DFT results

We ran r2SCAN on rhombohedral rhenium (R-3m) and found that its magnetic moment per atom is 0.0 μ_B/atom. We ran r2SCAN on CrB-type yttrium monosilicide and found that its average volume per atom is 22 Å3/atom. When V2O5 (Pmmn) is measured, the static permittivity is 13.84. We ran r2SCAN on high-pressure δ-vanadium pentoxide and found that its static k value is 92. When ScOI (Pmmn) is calculated with PBEsol, on the structure from r²SCAN+D4, of the electrons alone, the n_PBEsol is 2.218 and the Δn (PBEsol) is 0.402. When CsRb2SbO3 (P213) is calculated with r2SCAN, the mass density is 4.58 g/cm³ and the cohesive energy per atom is 3.54 eV/atom. We ran r²SCAN+rVV10 on monoclinic CsAgCdSe2 (P2_1/c) and found that its mass density is 6.03 g/cm³, its decomposition energy (negative if stable) is 28 meV per atom and its cohesive energy per atom is 2.95 eV/atom. When SrB2O4 (Pbcn) is calculated with r²SCAN+rVV10, the static k value is 6. We ran r²SCAN+rVV10 on Zr2SnB (P63/mmc) and found that its enthalpy of formation is -0.7 eV/atom. When hexagonal ScRuP (P-62m) is calculated with r2SCAN, the spectral width of the hyperbolic region is 1.14 eV, the chroma C* is 0.00, the CIE L* is 74, the CIE a* is 0.00, the b* color value (+ yellow, − blue) is 0.00 and the minimum plasma energy over polarizations is 1.52 eV. When rhombohedral Sb2TeCl (R-3m) is calculated with r²SCAN+rVV10, the magnetic moment per atom is 0.0 μ_B/atom. When orthorhombic AgSr2BiS4 (Cmmm) is calculated with r²SCAN, of the electrons alone, at long wavelengths, the refraction index is 2.849 and the birefringence δ is 0.229. We ran r2SCAN on hexagonal CaPdAs (P-6m2) and found that its enthalpy of formation is -1.1 eV/atom. When hexagonal Nb2VN3 (P-62m) is calculated with r2SCAN, the mass density is 7.09 g/cm³, the cohesive energy per atom is 6.61 eV/atom and the total DOS at the Fermi energy is 0.201 per eV per atom. We ran a constant relaxation time in r²SCAN with spin-orbit coupling on CaHgSn (P63mc) (temperature: 300) and found that its intrinsic (undoped) thermoelectric power at 300 K is -34 μV K⁻¹. We ran r2SCAN on orthorhombic KPb2 (Imma) and found that its enthalpy of formation is -0.3 eV/atom. Measurements on Pb2P2Se6 (monoclinic, P21/c) find a density of 6.13 g/cm³ (X-ray). We ran r²SCAN+rVV10 on rhombohedral lead hexaselenohypodiphosphate (R-3) and found that its mass density is 5.68 g/cm³, its decomposition energy (negative if stable) is 44 meV per atom and its cohesive energy per atom is 3.32 eV/atom. When Na3HS (Cmcm) is calculated with rev-vdW-DF2, the mass density is 1.75 g/cm³. We ran r²SCAN+rVV10 on Pb2HgO2Cl2 (C2/m) and found that its m*_DOS,e is 0.61 m0, its smallest principal value of the conduction-band effective mass tensor is 0.40 m0, its electron effective mass in the heaviest direction is 1.01 m0, its interband spacing to the next-higher band at the electron band edge is 0.78 eV, its DOS effective mass md* for holes is 1.02 m0 and its hole effective mass in the lightest direction is 0.91 m0. Experiment gives K2NaBP2 (C2/m) a volume of 27.16 Å³/atom (diffraction). We ran r²SCAN+rVV10 on tetragonal K2NaBP2 (P4/mbm) and found that its average volume per atom is 27 Å3/atom. We ran r²SCAN+rVV10 on α-tellurium monoiodide and found that its electron effective mass is 0.31 m0. We ran r2SCAN on rhombohedral Tl4CaF6 (R-3c) (remark: without LO-TO splitting) and found that its top zone-centre optical mode is 334 cm^-1. We ran r2SCAN on Hf2ZnN (Cmcm) and found that its magnetic moment per atom is 0.0 μ_B/atom. We ran HSE06 on tetragonal potassium azide and found that its magnetic moment per atom is 0.0 μ_B/atom. We ran r2SCAN on rhombohedral Ba2GaAlH9F (R3) and found that its enthalpy of formation is -0.7 eV/atom. We ran r2SCAN on hexagonal TcH2 (P6_3mc) and found that its magnetic moment per atom is 0.0 μ_B/atom. We ran PBEsol on Ti2TaMo4 (R-3m) and found that its magnetic moment per atom is 0.0 μ_B/atom. When Ga(NH3)H3 (P-3) is calculated with HSE06+D3, the calculated smallest valence-to-conduction band separation at the same k-point is 6.62 eV, the mass density is 1.50 g/cm³ and the decomposition energy (negative if stable) is 40 meV per atom. We ran rev-vdW-DF2 on rhombohedral ordered SnAs0.5P0.5 (R3m) and found that its enthalpy of formation is 0.0 eV/atom. When monoclinic Ge(NH3)F2 (Cm) is calculated with the Bethe-Salpeter equation (on r²SCAN's bands), the Eb^BSE (lowest singlet exciton) is 1.477 eV, the E(first bright exciton) − E(S1) is 0.000 meV, the energy of the first non-dark singlet exciton relative to the lowest singlet is 0.000 meV, the total oscillator strength per unit volume of the lowest-energy bright exciton is 3.28 per nm³, the f_osc (first bright exciton, optimal polarization) is 9.8 per nm³ and the singlet–triplet energy gap ΔEST is 1644.2 meV. When trigonal Hf2HgB2Te (P-3m1) is calculated with r²SCAN+rVV10, the spectral width of the hyperbolic region is 0.27 eV, the chroma C* is 5, the CIE L* is 77, the CIE a* is 3, the b* color value (+ yellow, − blue) is 5 and the minimum plasma energy over polarizations is 0.76 eV. We ran r2SCAN on trigonal LiIrSe2 (P-3m1) and found that its static k value is 17. We ran r2SCAN on orthorhombic Cs2Ni3S4 (Fmmm) and found that its average volume per atom is 25 Å3/atom.